Within r2SCAN, Al₁₂Pt₇Ba₂ (space group P6̄) is found to have a mean atomic volume of 17.8 Å³/atom.
Within r2SCAN, Y6Mn2In (space group Immm) is found to have a mean atomic volume of 27.6 Å³/atom.
Fe2MnAl (space group F-43m) was studied in r2SCAN, where its mean atomic volume equals 12.6 Å³/atom.
Ga₅Zn₆Mg₃ (space group Pmmn) was studied in r2SCAN, where its mean atomic volume equals 16.9 Å³/atom.
Sr₂Mn₃H₂P₄O₁₆ (space group P2₁/c) was studied in r2SCAN+U, where its mean atomic volume equals 12.1 Å³/atom. Measurements on it find a volume of 12.03 Å³/atom (296 K, diffraction).
Within r2SCAN, WEuBa₂O₆ (space group R3̄) is found to have a mean atomic volume of 15.6 Å³/atom.
Within r2SCAN, AuAgLa₂Ge₂ (space group P3m1) is found to have a mean atomic volume of 24.0 Å³/atom.
UIn₂PbCl₈ (space group P2/m) was studied in r2SCAN+rVV10, where its mean atomic volume equals 31.1 Å³/atom.